DFT results

hexagonal PbI$_{2}$ (0001) [4H polytype]/cubic ScF$_{3}$ (110); r²SCAN+rVV10 with HSE06 band edges (remark: this method missed its lab check); conduction band offset ΔE$_{c}$ (positive if lower in ScF$_{3}$) -0.36 eV
Nb2Co2Au (P4/mbm); r²SCAN + spin-orbit coupling; orbital magnetic moment of cobalt with spins along c 0.038 μB
interface between Rh (001) and SiO$_{2}$ (111) (α-cristobalite structure); r²SCAN+rVV10 with HSE06 band edges; E$_{c}$ − E$_{F}$ at the interface 2.76 eV
Fe$_{2}$SrAsP (I4mm); DFT-r2SCAN; Néel transition temperature 290 K; slowest spin-wave velocity v$_{sw}$ 34 km/s
α-Bi$_{2}$Se$_{3}$; HSEsol; unit cell dimension a 4.111 angstrom; c-axis length 29.279 angstrom [experimental value: a = 4.156, c = 28.736 Å (powder X-ray diffraction)]
BaRhIrSb2 (I-4m2), 193Ir Mössbauer spectrum; r²SCAN+rVV10; electric quadrupole splitting at the iridium nucleus 0.30 mm/s; Ir-site V$_{zz}$ 1.97 ×10²¹ V/m²; asymmetry parameter of the electric field gradient at Ir 0.00
Lu$_{4}$Hf$_{3}$O$_{12}$ (lutetium hafnium oxide) (P-1), Nb$_{Hf}$, site 1a at 0 0 0; r²SCAN with HSE06 band edges; charge-state transition level (+1/0) referenced to the VBM 4.17 eV; charge-state transition level (+1/0) under the CBM 2.03 eV; charge-state transition level (0/−1) referenced to the VBM 5.01 eV; charge-state transition level (0/−1) under the CBM 1.19 eV; charge-state transition level (−1/−2) referenced to the VBM 5.33 eV; charge-state transition level (−1/−2) under the CBM 0.87 eV
NpCl$_{2}$F$_{5}$ (P-1); r²SCAN+rVV10 shifted to the HSE06 gap; long-wavelength refractive index 1.73; electronic part of the relative permittivity (ε$_{el}$) 3.02; refractive index at 589 nm 1.79; zero-frequency electronic birefringence Δn(0) 0.258; double refraction for 589 nm light 0.335; direct-transition absorption onset at α = 1 × 10⁴ cm⁻¹ 2.63 eV
interface of Ga$_{0.4375}$Al$_{0.5625}$N with Al$_{0.8125}$In$_{0.1875}$N, (0001) orientation, at the in-plane lattice constant of GaN; HSE06 + spin-orbit coupling (remark: this method failed a lab check: barrier for holes); valence band offset ΔE$_{v}$ (positive if lower in Al0.8125In0.1875N) 0.070 eV
Mg$_{3}$Nb$_{2}$O$_{8}$ (magnesium niobium oxide) (Cmce), Nb$_{Mg}$, site 4a at 0 0 0; r²SCAN with HSE06 band edges; 300 K emission peak width (FWHM) for capture of a VBM hole by the +1 charge state 0.61 eV
amorphous HfSiO$_{4}$, Au$_{i}$; DFT-HSE06 (remark: this method failed its lab check; a learned potential made the glass); σ[ε(+2/+1)] over sites, level referenced to the VBM 0.19 eV; σ[ε(+1/0)] over sites, level referenced to the VBM 0.20 eV; σ[ε(0/-1)] over sites, level referenced to the VBM 0.19 eV; σ[ε(+1/-1)] over sites, level referenced to the VBM 0.13 eV
IrGa/InGaAs$_{2}$ (110) interface; r²SCAN with HSE06 band edges (remark: this method failed its lab check); E$_{c}$ − E$_{F}$ at the interface -0.09 eV; E$_{F}$ − E$_{v}$ at the interface 0.61 eV
Hg$_{3}$Cu$_{6}$As$_{4}$S$_{12}$ (R3), Se$_{As}$, site 9b at 0.17 0.12 0.99; DFT-HSE06; charge-state transition level (+1/0) referenced to the VBM 0.41 eV; charge-state transition level (+1/0) under the CBM 0.84 eV; charge-state transition level (0/−1) referenced to the VBM 0.59 eV; charge-state transition level (0/−1) under the CBM 0.66 eV; charge-state transition level (−1/−3) referenced to the VBM 1.16 eV; charge-state transition level (−1/−3) under the CBM 0.09 eV
Ca$_{3}$IrN$_{3}$ (calcium iridium nitride) (P6$_{3}$/m); DFT-r2SCAN; Ir-site V$_{zz}$ -7.67 ×10²¹ V/m²; asymmetry parameter of the electric field gradient at Ir 0.00
intermetallic Sr$_{5}$Mg$_{24}$ (I-43m); DFT-r2SCAN; number of electrons outside the atoms per formula unit 1.82
La2Ir2Al (Immm); DFT-r2SCAN; Ir quadrupolar coupling constant C$_{Q}$ (absolute value) 639 MHz; highest pure quadrupole resonance frequency of iridium 356 MHz